DFT results

At the DFT (r2SCAN) level, Pr4Th6H6Se15 [P-6] shows a volume of 22 Å³ per atom.
At the DFT (r2SCAN) level, trigonal Ni4GeTe7 [P3m1, No. 156] shows a volume of 23 Å³ per atom.
At the DFT (r2SCAN) level, monoclinic RhTm2Ge2 [C2/m, No. 12] shows a volume of 20 Å³ per atom.
At the DFT (r2SCAN) level, trigonal AlCuLi [P-3m1, No. 164] shows a volume of 14 Å³ per atom.
According to DFT (r2SCAN), trigonal ZrY2C2 [P-3m1, No. 164] has a volume of 19 Å³ per atom.
According to DFT (r2SCAN), monoclinic Zr2CO [C2/c, No. 15] has a volume of 13 Å³ per atom.
At the DFT (r2SCAN) level, rhombohedral HfThCN [R3m, No. 160] shows a volume of 15 Å³ per atom.
According to DFT (r2SCAN), rhombohedral Sn4Zr9C6 [R-3m, No. 166] has a volume of 17 Å³ per atom.
According to DFT (r2SCAN), Zr9SiAs8 [R-3] has a volume of 20 Å³ per atom.
At the DFT (r2SCAN) level, CeZr2N4 [C2/m] shows a volume of 13 Å³ per atom.
At the DFT (r2SCAN) level, tetragonal AlPd2Li [I4/mmm, No. 139] shows a volume of 13 Å³ per atom.
At the r2SCAN+rVV10 level, tetragonal Al4NiCs2Si2 [I4/mmm, No. 139] shows a volume of 29 Å³ per atom.
At the DFT (r2SCAN) level, orthorhombic CoRe2W [Cmcm, No. 63] shows a volume of 14 Å³ per atom.
At the DFT (r2SCAN) level, triclinic ReW3FeCo3Cs8N14 [P1, No. 1] shows a volume of 21 Å³ per atom.
At the r2SCAN+rVV10 level, TiTe2 [P63mc] shows a volume of 28 Å³ per atom. Measurements on TiTe2 (P-3m1) find a volume of 26.76 Å³/atom (diffraction).
According to r2SCAN+rVV10, Ba2PbGe2O7 [P-1] has a volume of 18 Å³ per atom.